[HSE06@PBE] hafnium zirconate (HfZrO₄) in I4₁/a, -1% biaxial strain in the (001) plane: calculated band gap = 6.3 eV
[rSCAN] BrI in Cmcm, -1% biaxial strain in the (001) plane: calculated band gap = 1.5 eV
[hybrid DFT (HSE06)] Na₂Mg₂AsP in P4̄m2, on the lattice of Na2Cd2AsP: calculated band gap = 1.9 eV
[hybrid DFT (HSE06)] Cu₃TaS₃Te in R3m, -2% uniaxial strain along [1-100]: calculated band gap = 2.4 eV
[DFT (r2SCAN)] δ-tungsten monocarbide, +3% uniaxial strain along [11-20], other dimensions held: calculated band gap = 0.0 eV [measured: unstrained WC (P-6m2): band gap = 0 eV (a metal, no gap)]
[DFT (PBEsol)] Ag3Cu2NiSn2 in R3m: calculated band gap = 0.0 eV
[HSE12s] SiSb₄Te₇ in P3̄m1: calculated band gap = 0.4 eV
[hybrid DFT (HSE06)] L12 Pt₃Sn, +2% uniaxial strain along [111]: calculated band gap = 0.0 eV
[DFT (r2SCAN)] Ni₂CoGaO₆ in R3, +3% biaxial strain in the (0001) plane, other dimensions held: calculated band gap = 0.5 eV
[hybrid DFT (HSE06)] hexagonal gallium monophosphide, +3% shear strain between [1-100] and [0001]: calculated band gap = 2.1 eV [measured: GaP (P63mc): band gap = 2.19 eV (nanostructure, film, 10 K, photoluminescence excitation)]
[DFT (PBEsol)] BaSrZr₂O₆ in Amm2: calculated band gap = 3.2 eV
[hybrid DFT (HSE06)] ullmannite-type IrBiSe, -1.6% uniaxial strain along [111]: calculated band gap = 1.1 eV